Ba8V7O22 (R-3m): theory against experiment

Lattice constant a
- calculated, DFT-r2SCAN: 5.776 Å
- measured: 5.784 Å (diffraction)

Lattice constant c
- calculated, DFT-r2SCAN: 57.45 Å
- measured: 57.074 Å (diffraction)

Volume
- calculated, DFT-r2SCAN: 14.96 Å³/atom
- measured: 14.90 Å³/atom (diffraction)